First-principles data

Cu3SbSe4 [I-42m] | DFT-LDA | isotropic shear modulus: 23.2 GPa | polycrystalline Young's modulus E: 63.3 GPa | aggregate Poisson's ratio: 0.362 | elastic stiffness constant C11: 97.5 GPa | elastic stiffness constant C12: 67.3 GPa | elastic stiffness constant C13: 66.6 GPa; vs measured: shear modulus = 19 GPa (298 K), Young's modulus = 53 GPa (298 K), Poisson's ratio = 0.3 (polycrystal, 96.6% dense, 295 K, from measured sound velocities)